Calculated properties

Compound & Symmetry & System & Theory & Remark & Result \\
\hline
chalcopyrite zinc tin antimonide & - & (1 0 3) surface plane & r²SCAN+rVV10 & - & E_surf 0.72 J/m2 \\
SnHg3Mg8S12 & P1 & (-1 3 2) surface plane & r2SCAN & - & E_surf 0.46 J/m2 \\
ordered RhIn0.2Ga0.8 & P4/mmm & (0 0 1) surface plane & RPBE & - & E_ads of CO (RPBE) -0.429 eV \\
Li3LaPt2 & C2/m & (311) surface & r2SCAN & - & E_surf 0.81 J/m2 \\
InCu3Te4 & P-4m2 & - & r2SCAN & - & K_0 55 GPa \\
ordered Mg0.5Zn0.5Se & Pmn21 & - & a hybrid's calculation of manganese's light (HSE06 ΔSCF on r²SCAN+U's structure, scaled to measurement) & - & E_em(Mn²⁺) 2.194 eV \\
Ac2TeSe & R-3m & - & r²SCAN+rVV10 & - & K_0 62 GPa \\
InCd2AgSe2S2 & Cm & neutral V_Se, Se-rich regime & r²SCAN+rVV10 & - & defect formation energy 1.84 eV \\
USr4N4 & C2/m & - & r²SCAN+rVV10 & - & sliding barrier ΔE_slide 1.73 meV Å⁻²; interlayer slip barrier (harder-to-shear interface if there are two) 1.73 meV Å⁻² \\
Ru3Ta2Ca & P4/mmm & (0 0 1) surface plane & r2SCAN & on (001), C next to Ca, H to Ca and Ru & r2SCAN E_act for surface dissociation of CH4 (gas-phase initial state) 0.848 eV; final-state energy for CH4 dissociation onto adjacent sites (r2SCAN) -0.12 eV; transition-state energy E_TS for dissociative adsorption of CH4 (r²SCAN) 0.85 eV \\
ZnCuAgSiTe4 & I-4 & - & r2SCAN & - & calculated density 5.70 g/cm^3; signed distance to the hull of all other phases (positive above) 26 meV atom⁻¹; cohesive energy 2.96 eV atom⁻¹ \\
HgTeSe2 & P21/c & - & HSE06 & - & theoretical smallest direct gap 1.52 eV; theoretical band-gap energy (incl. SOC) 1.29 eV \\